Measurements on GaSe (P-6m2) find an ionisation energy of 5.4 eV (ultraviolet photoemission in ultrahigh vacuum). Calculations on a two-dimensional structure of β-GaSe (P63/mmc) (thickness of 3 layers) with DFT (LDA) yield an ionization potential of 5.48 eV.